1. fluorite-type Al$_2$Pt (Fm$\bar{3}$m, cubic): PBE heat of formation -0.88 eV atom⁻¹ [experiment: formation enthalpy -252 kJ/mol (quoted from the de Boer and Pretorius compilations)]
2. Ta$_2$NaBS$_2$ (R$\bar{3}$m, rhombohedral), no spin: r2SCAN heat of formation -1.16 eV atom⁻¹
3. Cs2BaBr4 (I-42d): PBE heat of formation -1.97 eV atom⁻¹
4. Ba2YOsO6 (Fm-3m): PBE heat of formation -2.49 eV atom⁻¹